Computed values

r²SCAN predicts that MgNiSi2 (P2_1/m, monoclinic) has a bulk modulus of 114 GPa.

r²SCAN gives ZrMoN2 (P6_3/mmc, hexagonal) a volume of 11 Å³ per atom.

r2SCAN+rVV10 predicts that lithium aluminum diselenide(101) (I-42d, tetragonal) has a surface energy of 0.7 J/m².

r2SCAN+rVV10 predicts that corundum-type diindium trisulfide has an energy of formation of -0.8 eV per atom. Experimentally, In2S3 (I41/amd) has a formation enthalpy of -360 kJ/mol, or -0.74 eV/atom (298 K, thermochemical tables).

the study of a defect (r2SCAN, against HSE06's band edges) gives Mo_Ge in α-Ga4GeO8 a defect's formation energy in mid-gap, under the growth that favours it of -0.35 eV.

r²SCAN predicts that Y3Ni2Cu9 (Immm, orthorhombic) (remark: −2.14 eV and −2.48 eV on other faces) has an adsorption energy of Cl by r2SCAN of -2.82 eV.

r2SCAN+rVV10 gives Nb3Sb2Te5 (I-43m, cubic) a density of 8.03 g/cm³, an energy above competing phases of -21 meV/atom and a cohesive energy of 4.30 eV/atom.

r²SCAN predicts that Hg-1223 (Hg1223) has an energy of formation of -1.9 eV per atom.

r2SCAN0 predicts that Ba24Sr7LaO32 (R3m) has a net moment of 0.0 μB per atom.

r²SCAN predicts that orthorhombic Y3Ge5 has a shear modulus of 46 GPa and a Young's modulus of 116 GPa.

HSE gives In24VAs7O56 (C2, monoclinic) a theoretical band gap of 2.7 eV.

r²SCAN predicts that G-phase Ti6Ni7Al16 has an energy of formation of -0.6 eV per atom.

r2SCAN+rVV10 predicts that La4Se2Cl3 (P-3m1, trigonal) has a density of 5.41 g/cm³, an energy above competing phases of 35 meV/atom, a cohesive energy of 5.18 eV/atom and a states at Fermi level of 0.46 per eV per atom.

r2SCAN+U gives La2NiIrO6 (P2_1/c, monoclinic) a free energy of adsorbed OH of -0.66 eV, an overpotential of oxygen evolution of 1.07 V, a free energy of the step from OH to O of 1.67 eV and a distance from 1.6 eV of the free energy of the step from OH to O of 0.07 eV.

r2SCAN+rVV10 gives Hg2Cd3TeSe4 (Imm2) a bulk modulus of 50 GPa.

r²SCAN gives a neutral Mn vacancy in MnFe2Ge3 (Cmmm) a change of the net moment by a vacancy of 2.46 μB.

r²SCAN predicts that CaYRuH6 (F-43m, cubic) has a volume of 10 Å³ per atom.

r²SCAN predicts that Mg3Rh2Al (Fd-3m, cubic) has a bulk modulus of 100 GPa.

r2SCAN+rVV10 predicts that In2Te (P-3m1, trigonal) has a bulk modulus of 31 GPa.

r²SCAN predicts that Hf2CuSi2(112) (C2/m, monoclinic) has a surface energy of 1.9 J/m².

r²SCAN predicts that IrSi2 (Fm-3m) has a volume of 15 Å³ per atom.

r²SCAN predicts that RbV4O8 (I4/m) has a largest atomic moment of 1.00 μB, a magnetisation of 0.40 T, a size of the spin polarisation at Fermi level of 100 % and a lead of parallel spins over the best other order of 19 meV per magnetic atom.

r²SCAN predicts that TiTaSi(100) (Fddd, orthorhombic) has a surface energy of 2.6 J/m².

an optimally tuned hybrid (PBE-based, with a spin-orbit correction) gives Ca2BiVO6 (Cmc2_1, orthorhombic) a theoretical excess of the least direct gap over the band gap, by the optimally tuned hybrid of 0.03 eV.

r²SCAN predicts that Ba8Rh7SbF40(-121) (P-1, triclinic) has a surface energy of 0.5 J/m².

HSE predicts that AgAuS2 (C2/m) has a theoretical least direct gap of 1.24 eV and a theoretical band gap with spin-orbit coupling of 0.23 eV.

HSE gives Ag2In2TeS3 (C2, monoclinic) a theoretical band gap of 1.3 eV.

r²SCAN predicts that ScHf2Ga3 (Imm2, orthorhombic) has a density of 8.98 g/cm³, an energy above competing phases of 21 meV/atom, a cohesive energy of 4.82 eV/atom and a states at Fermi level of 0.62 per eV per atom.

r²SCAN gives Ga_i in epsilon-Ag3Sn (Pmmn, orthorhombic) a binding energy of one added Ga atom of -1.84 eV, a volume that one added Ga atom takes up of 30.7 Å³ and a change of the cell's net moment with one Ga atom added of 0.00 μB.

r²SCAN gives Sc2W3Si4 (Pnma, orthorhombic) an elongation of the equilibrium shape of 1.04, a flatness of the equilibrium shape of 1.004, a share of the equilibrium shape on its main form of face of 20 %, a mean surface energy of the equilibrium shape of 2.10 J/m², a formation energy of a 5 nm particle of -0.345 eV per atom and a sphericity of the equilibrium shape of 0.95.

HSE gives rhombohedral holmium oxide fluoride (remark: 4f levels left out) a theoretical least direct gap of 6.75 eV and a theoretical band gap with spin-orbit coupling of 6.72 eV.

r²SCAN predicts that Cs2Bi2O5 (P1, triclinic) has an energy of formation of -1.3 eV per atom.